Benchmark for Co3Fe4(PO4)6 (P-1)

Volume. Calculations give 11.07 Å³/atom with r²SCAN+U. In the lab it is 11.00 Å³/atom (diffraction).